r²SCAN+rVV10 predicts that the platinum lead selenide Pt$_3$Pb$_2$Se$_2$ (Cmcm) has a volume of 22.5 Å3/atom. r²SCAN predicts that MnIr$_4$ intermetallic (I4/m) has a volume of 14.0 Å3/atom. r²SCAN+U predicts that Cu$_6$Li$_5$O$_{28}$P$_8$ (P$\bar{1}$) has a volume of 10.7 Å3/atom. In the lab, BeH2 (Ibam) shows a volume of 8.09 Å³/atom (diffraction). r²SCAN+rVV10 predicts that body-centered orthorhombic beryllium hydride has a volume of 7.7 Å3/atom. r²SCAN predicts that the lithium cadmium arsenide LiCdAs (P4/nmm) has a volume of 20.9 Å3/atom. r²SCAN+U predicts that the barium iron oxide Ba$_3$Fe$_2$O$_6$ (Cmce) has a volume of 17.8 Å3/atom. r²SCAN predicts that Ca$_2$LaO$_6$Sb (P2$_1$) (ISPIN = 1) has a volume of 13.7 Å3/atom. r²SCAN predicts that LiAg5Au4 (Cmmm) has a volume of 17.0 Å3/atom. Measurements on CaSiN2 (Pbca) find a volume of 12.11 Å³/atom (150 K, diffraction). r²SCANh predicts that calcium silicon nitride (Cmce) has a volume of 12.5 Å3/atom. r²SCAN gives O$_7$Si$_2$V$_2$ (P$\bar{1}$) a volume of 10.8 Å3/atom. r²SCAN predicts that the cesium copper cobalt fluoride CsCuCoF$_6$ (C2/c) has a volume of 15.2 Å3/atom. r²SCAN predicts that Mn$_6$Co$_5$Ga intermetallic (Cmmm) has a volume of 12.3 Å3/atom. r²SCAN gives CuMnTeO6 (P42nm) a volume of 10.3 Å3/atom. r²SCAN+rVV10 predicts that Hf2ZrN4 (Cmcm) has a volume of 11.9 Å3/atom. r²SCAN gives the thorium osmium boride ThOs$_4$B$_4$ (P4$_2$/n) a volume of 12.8 Å3/atom. Experiment gives ZrCr2 (Fd-3m) a volume of 15.65 Å³/atom (diffraction). r²SCAN gives ZrCr$_2$ intermetallic (Cmcm) a volume of 16.6 Å3/atom. r²SCAN predicts that the gallium titanium nitride GaTi$_4$N$_3$ (P6$_3$/mmc) has a volume of 11.2 Å3/atom. Experimentally, Ca5Al6O14 (Cmc21) has a volume of 12.70 Å³/atom (diffraction). r²SCAN gives C5A3 (pentacalcium trialuminate) a volume of 12.7 Å3/atom. r²SCAN gives Ca$_2$Li$_4$MgN$_6$Si$_2$ (C2/m) a volume of 10.7 Å3/atom. r²SCAN+D4 gives Ge$_3$Te$_4$ (R$\bar{3}$m) a volume of 27.4 Å3/atom. Measurements on K0.5Na0.5MgSi2O5F (C2/m) find a volume of 12.02 Å³/atom (diffraction). r²SCAN predicts that shirokshinite (K$_{0.5}$Na$_{0.5}$MgSi$_2$O$_5$F) has a volume of 12.1 Å3/atom. r²SCAN gives Fe$_3$Pb$_2$ intermetallic (R$\bar{3}$m) a volume of 17.9 Å3/atom. In the lab, PbCrO(BO3) (Pnma) shows a volume of 12.00 Å³/atom (diffraction). HSE06 gives PbCrO(BO3) (Pnma) a volume of 12.3 Å3/atom. HSE06 gives N$_3$Sc$_4$Si (C2/m) a volume of 13.2 Å3/atom.